{"compound": "Co3PtGeSi3", "space_group": "No. 146", "method": "optB86b-vdW", "remark": "doubtful: it includes the strain energy of another functional's geometry", "enthalpy of formation [eV per atom]": -0.41}
{"compound": "Sr2Cu2In", "space_group": "No. 71", "method": "hybrid DFT (HSE06)", "remark": "doubtful: it includes the strain energy of another functional's geometry", "enthalpy of formation [eV per atom]": -0.22}
{"compound": "Nb3AlC", "space_group": "No. 221", "method": "OFR2", "enthalpy of formation [eV per atom]": -0.24}
{"compound": "Cd5ZnS4Se2", "space_group": "No. 8", "method": "r²SCAN+SOC", "remark": "doubtful: it includes the strain energy of another functional's geometry", "enthalpy of formation [eV per atom]": -0.81}
{"compound": "NbSn3S8", "space_group": "No. 164", "method": "DFT-PBEsol", "remark": "doubtful: it includes the strain energy of another functional's geometry", "enthalpy of formation [eV per atom]": -0.55}
{"compound": "In2Ga3AsSb4", "space_group": "No. 44", "method": "hybrid DFT (HSE06)", "remark": "doubtful: it includes the strain energy of another functional's geometry", "enthalpy of formation [eV per atom]": -0.24}
{"compound": "ScHfB4", "space_group": "No. 71", "method": "DFT (LDA)", "remark": "doubtful: it includes the strain energy of another functional's geometry", "enthalpy of formation [eV per atom]": -1.02}
{"compound": "ZrVW2", "space_group": "No. 123", "method": "SevenNet-l3i5 (machine-learned potential)", "remark": "doubtful: it relaxed to a cell whose proportions differ from the given one's by over 8%", "enthalpy of formation [eV per atom]": -0.03}
{"compound": "ZnSe", "space_group": "P6222", "method": "r²SCAN+D3(BJ)", "enthalpy of formation [eV per atom]": -0.67, "measured": "ZnSe (zincblende, F-43m): formation enthalpy -163.2 kJ/mol (300 K)"}
{"compound": "MnNi2Ga", "space_group": "P4/mmm", "method": "r²SCAN+rVV10", "remark": "doubtful: it includes the strain energy of another functional's geometry", "enthalpy of formation [eV per atom]": -0.39, "measured": "MnNi2Ga (Fm-3m): formation enthalpy -119 kJ/mol (give or take 0.04, by high-temperature direct reaction calorimetry)"}
{"compound": "BaAuMg2Si", "space_group": "I4mm", "method": "DFT-PBEsol", "enthalpy of formation [eV per atom]": -0.51}
{"compound": "Ag2Ga3", "space_group": "No. 164", "method": "DFT (r2SCAN)", "enthalpy of formation [eV per atom]": 0.12}
{"compound": "Zr2CuB2", "space_group": "Cmmm", "method": "hybrid DFT (HSE06)", "remark": "doubtful: it includes the strain energy of another functional's geometry", "enthalpy of formation [eV per atom]": -0.67}
{"compound": "BaSrTiSeS3", "space_group": "No. 4", "method": "DFT (r2SCAN)", "enthalpy of formation [eV per atom]": -2.07}
{"compound": "FeRu2Co3Ga6", "space_group": "No. 12", "method": "SOGGA11", "enthalpy of formation [eV per atom]": -0.23}
{"compound": "CdAsP", "space_group": "No. 156", "method": "LDA+SOC", "remark": "doubtful: it includes the strain energy of another functional's geometry", "enthalpy of formation [eV per atom]": 0.12}
{"compound": "TaNbCS2", "space_group": "No. 12", "method": "rVV10", "enthalpy of formation [eV per atom]": -0.99}
{"compound": "Na6H4IBr", "space_group": "C2/m", "method": "DFT (r2SCAN)", "enthalpy of formation [eV per atom]": -0.67}
{"compound": "HfNi2Si2", "space_group": "No. 139", "method": "DFT (r2SCAN)", "enthalpy of formation [eV per atom]": -0.77}
{"compound": "Na2O", "space_group": "P42/mnm", "method": "DFT (LDA)", "enthalpy of formation [eV per atom]": -1.35, "measured": "Na2O (Fm-3m): formation enthalpy -99 kcal/mol (298 K)"}
{"compound": "MgLaSn", "space_group": "No. 139", "method": "SevenNet-0 (machine-learned potential)", "enthalpy of formation [eV per atom]": -0.60}
{"compound": "Al2Sc2Zr", "space_group": "No. 139", "method": "DFT (r2SCAN)", "enthalpy of formation [eV per atom]": -0.18}
{"compound": "Na4AuBr3", "space_group": "No. 65", "method": "rSCAN", "remark": "doubtful: it includes the strain energy of another functional's geometry", "enthalpy of formation [eV per atom]": -1.43}
{"compound": "BaSrTa2N2O4", "space_group": "I4mm", "method": "DFT-PBEsol", "enthalpy of formation [eV per atom]": -2.44}
{"compound": "Ti2Zn2C", "space_group": "R-3m", "method": "MACE-MPA-0 (machine-learned potential)", "enthalpy of formation [eV per atom]": -0.46}
{"compound": "BaSrPtO3", "space_group": "C2/m", "method": "hybrid DFT (HSE06)", "enthalpy of formation [eV per atom]": -2.08}
{"compound": "CaGa2P2O7", "space_group": "No. 155", "method": "hybrid DFT (HSE06)", "enthalpy of formation [eV per atom]": -2.09}
{"compound": "Rh2ZnGe", "space_group": "No. 123", "method": "RPA@r²SCAN", "enthalpy of formation [eV per atom]": -0.50}
{"compound": "AgAuHgSiSeTe3", "space_group": "No. 1", "method": "hybrid DFT (HSE06)", "enthalpy of formation [eV per atom]": -0.19}
{"compound": "K3ClI2", "space_group": "No. 164", "method": "MACE-MPA-0 (machine-learned potential)", "enthalpy of formation [eV per atom]": -1.76}
{"compound": "KRbAuBr3Cl", "space_group": "No. 6", "method": "SOGGA11", "enthalpy of formation [eV per atom]": -1.06}
{"compound": "Cd3Sn2Se2Te3", "space_group": "No. 160", "method": "DFT-PBEsol", "enthalpy of formation [eV per atom]": -0.34}